First-principles data

- In2GaAl2P5 in Cm, neutral Al-on-In antisite, 30-atom cell: PBE+D3(BJ) calculated width of the largest electronic gap close to EF 1.582 eV, calculated electronic gap between occupied and empty levels 1.582 eV
- GaAlO3 in R32, Cl substituting for O (site 1 of 2), 1 in 24: PBE+D3 calculated width of the largest electronic gap close to EF 3.592 eV, calculated electronic gap between occupied and empty levels 0.000 eV; vs measured: GaAlO3 (alloy, R-3c): band gap 6.45 eV (film, XPS energy-loss onset)